gamma-TiCu (P4/nmm): calculated and measured properties

Volume
- calculated, DFT-r2SCAN: 14.1 Å³/atom
- calculated, DFT-PBEsol: 13.83 Å³/atom
- calculated, DFT-PBE: 14.45 Å³/atom
- calculated, SOGGA: 13.74 Å³/atom
- calculated, DFT (LDA): 13.33 Å³/atom
- calculated, vdW-DF-cx: 13.89 Å³/atom
- calculated, r²SCAN+D3(BJ): 13.79 Å³/atom
- calculated, PET-OMat-S (machine-learned potential): 14.34 Å³/atom
- calculated, MACE-MPA-0 (machine-learned potential): 14.41 Å³/atom
- calculated, DFT-HSE06: 14.25 Å³/atom
- calculated, revPBE: 14.7 Å³/atom
- calculated, r²SCAN-L: 14.26 Å³/atom
- calculated, RPBE: 14.9 Å³/atom
- calculated, MS2: 13.95 Å³/atom
- expt.: 14.22 Å³/atom (diffraction)

Formation energy
- calculated, revPBE: -0.133 eV/atom
- calculated, SevenNet-0 (machine-learned potential): -0.172 eV/atom
- calculated, MACE-MPA-0 (machine-learned potential): -0.137 eV/atom
- calculated, SevenNet-l3i5 (machine-learned potential): -0.165 eV/atom
- calculated, vdW-DF-cx: -0.142 eV/atom
- calculated, PET-OMAD-S (machine-learned potential): -0.159 eV/atom
- calculated, DFT-r2SCAN: -0.143 eV/atom
- calculated, DFT-PBE: -0.146 eV/atom
- calculated, PET-MAD-S 1.6 (machine-learned potential): -0.153 eV/atom
- calculated, r²SCAN+rVV10: -0.142 eV/atom
- calculated, DFT-PBEsol: -0.144 eV/atom
- calculated, AM05: -0.141 eV/atom
- calculated, PET-OMat-S (machine-learned potential): -0.15 eV/atom
- calculated, DFT (LDA): -0.147 eV/atom
- expt.: -19.2 kJ/mol, or -0.0995 eV/atom (formation enthalpy, powder, high-temperature calorimetry)
- expt.: -22.25 kJ/mol, or -0.1153 eV/atom (formation enthalpy, calorimetry)
- expt.: -22.2 kJ/mol, or -0.115 eV/atom (formation enthalpy, powder, calorimetry)

Lattice constant c
- calculated, DFT-PBEsol: 5.84 Å
- calculated, DFT-r2SCAN: 5.866 Å
- calculated, DFT-PBE: 5.924 Å
- expt.: 5.887 Å (γ, tetragonal)
- expt.: 5.92 Å (B11)
- expt.: 5.919 Å (γ, B11)